Calculated properties

BeZnTe₂ (space group #156) by LDA → theoretical maximum bandgap in the neighbourhood of the Fermi energy 1.604 eV, theoretical HOMO-LUMO energy gap ΔEHL 1.604 eV
In₆PAs₄Sb (space group #156), In-site Pb (site 4 of 6), 1 in every 18 substituted by r2SCAN → lattice parameter along the a axis 4.370 angstrom, cell length c 21.39 angstrom, avg. dopant–NN distance (4 neighbors) 2.831 angstrom, volume change per atom 1.205 %
LaPtGa₃ (space group #107) by BEEF-vdW (remark: doubtful: it includes the strain energy of another functional's geometry) → formation energy -0.79 eV atom⁻¹
barium cobaltite (space group #166) by vdW-DF2 → mean density of states in a window of roughly ±0.4 eV centred on EF 0.562 states/eV per atom, spin polarization near the Fermi level -71.34 %, max. atomic spin moment ms 0.767 μB; vs expt.: BaCoO3 (hexagonal, chains of face-sharing CoO6 octahedra, P63/mmc): ordered moment 0.53 μB (for Co, neutron powder diffraction)
Sr₂CaBN₃ (space group #123), (110) facet, 10.4 Å slab by HISS → IP 3.15 eV
FePtNi2 (space group I-4m2), (100) surface, 5.4 Å film by PBEsol → E_surf 2.61 J m-2
K₄LiAg₃Se₄ (space group #121) by PBEsol → shear sound speed (polycrystalline) 1.846 km s⁻¹, ΘD (elastic) 209.9 K
LaCo4Ga (space group P-6m2), Cd substituting for Ga, 1 in 6 by r2SCAN → mean density of states in a window of roughly ±0.4 eV centred on EF 0.863 states/eV per atom, spin polarization near the Fermi level -49.86 %, total spin magnetic moment of the cell 34.89 μB, max. atomic spin moment ms 1.830 μB
MgSc3In2, (110) film, about 8 Å thick, with Ga for the outermost In by vdW-DF3-opt2 → work function 3.93 eV
SrAg₂Te₂ (space group #15), (110) facet, 9.7 Å slab by HSE06 → theoretical bandgap energy 1.81 eV
monoclinic hafnium oxide, (100) facet, 5.0 Å slab by HSE06 → theoretical minimum direct energy gap 5.272 eV; vs expt.: bulk HfO2 (monoclinic, P21/c): smallest direct gap 5.61 eV (powder, 300 K, diffuse reflectance)
HfTiN (space group #12), neutral interstitial Hf, 36-site supercell, all Δμ = 0 relative to the elemental phases by SOGGA11 (remark: doubtful: it includes the strain energy of another functional's geometry) → formation energy 9.15 eV
LaAuO₃ (space group #11), (100) facet, 15.3 Å slab by r2SCAN+rVV10 → theoretical minimum direct energy gap 2.027 eV
CoPd₂Pt (space group #160) by SOGGA11 → mean density of states in a window of roughly ±0.4 eV centred on EF 1.239 states/eV per atom, spin polarization near the Fermi level -35.69 %, max. atomic spin moment ms 1.996 μB
Mo₃VS₃Te₅ (space group #1) by LDA → mean density of states in a window of roughly ±0.4 eV centred on EF 0.354 states/eV per atom
silver(III) oxide (space group #43), (110) facet, 16.2 Å slab by TM (remark: doubtful: it includes the strain energy of another functional's geometry) → E_surf 1.59 J m-2
Sr2IrAuIn4 (space group Pm) by r2SCAN → mean density of states in a window of roughly ±0.4 eV centred on EF 0.446 states/eV per atom
SrAg₂Bi₂ (space group #129) by SG4 → mean density of states in a window of roughly ±0.2 eV centred on EF 0.277 states/eV per atom
BaCaLa (space group #129), (100) facet, 3.9 Å slab by r2SCAN (remark: doubtful: a label or description may not fit the structure that was computed) → mean density of states in a window of roughly ±0.2 eV centred on EF 1.706 states/eV per atom
cobalt (space group #191) by PBEsol → lattice parameter along the a axis 3.903 angstrom, cell length c 2.401 angstrom, calculated density 9.270 g/cc, average nearest-neighbor distance ⟨dNN⟩ 2.303 angstrom, minimum nearest-neighbour distance 2.253 angstrom; vs expt.: Co (α, hcp, P63/mmc): density 8.9 g/cm³ (293 K)
Ti₄Ru₅Ge (space group #123) by PBEsol → elastic tensor component C44 87.73 GPa, isotropic Poisson ratio (VRH) 0.294, longitudinal wave speed cL in a polycrystal 6.513 km s⁻¹, shear sound speed (polycrystalline) 3.519 km s⁻¹, ΘD (elastic) 485.4 K
ScRhNi₂B (space group #123), neutral O interstitial, supercell of 30 atoms by PBEsol → mean density of states in a window of roughly ±0.4 eV centred on EF 0.507 states/eV per atom
BaSeAsPO₈ (space group #8) by HSE06 → volume per atom 14.6 Å³/atom
SrCr4Se8 (space group R-3m), Nb substituting for Cr (site 1 of 2), 1 in 8 by r2SCAN → mean density of states in a window of roughly ±0.4 eV centred on EF 0.280 states/eV per atom, spin polarization near the Fermi level 66.68 %, total spin magnetic moment of the cell 19.51 μB, max. atomic spin moment ms 3.015 μB
TiTaCu (space group #129), neutral Ti vacancy defect, 24-site supercell, all Δμ = 0 relative to the elemental phases by MACE-MPA-0 (machine-learned potential) → formation energy 2.61 eV
Ru₂Ni₅Ge₂Si₂ (space group #156), neutral Ru antisite on the Si site (11-fold site), supercell of 33 atoms by r2SCAN → mean radial shift ⟨Δr⟩ of the defect's first neighbours (negative if inward) 0.058 angstrom, greatest distance moved by any host atom 0.602 angstrom
InGa₅Sb₆ (space group #156), neutral Ga vacancy defect (site 5 of 5), 36-site supercell, all Δμ = 0 relative to the elemental phases by BLYP (remark: doubtful: it includes the strain energy of another functional's geometry) → formation energy 1.25 eV
Rh3Pd (space group P4/mmm), (110) surface, 3.8 Å film by GAM → mean density of states in a window of roughly ±0.2 eV centred on EF 2.500 states/eV per atom
ordered In₀.₅Ga₀.₂₅Al₀.₂₅P (space group #6), neutral In vacancy defect (site 2 of 4), supercell of 32 atoms by r2SCAN → theoretical maximum bandgap in the neighbourhood of the Fermi energy 1.370 eV, theoretical HOMO-LUMO energy gap ΔEHL 0.000 eV; vs expt.: undoped In0.5Ga0.25Al0.25P (alloy, F-43m): band gap 2.25 eV (disordered alloy, at direct-indirect crossover composition)
Ta₂W₅ (space group #166), W-site Hf (next to 4 Ta and 4 W), 1 in every 20 substituted by r2SCAN+SOC (remark: doubtful: it includes the strain energy of another functional's geometry) → ΔE_sub 0.77 eV
MnCo₂Al (space group #123), Al-site Cd, 1 in every 8 substituted by r2SCAN → mean density of states in a window of roughly ±0.4 eV centred on EF 0.706 states/eV per atom, spin polarization near the Fermi level -3.25 %, total spin magnetic moment of the cell 37.39 μB, max. atomic spin moment ms 3.168 μB
Ca₂PtPd₃Ga₄ (space group #21), Ga-site Cd (site 2 of 3), 1 in every 12 substituted by PET-OMat-S (machine-learned potential) → ΔE_sub 0.51 eV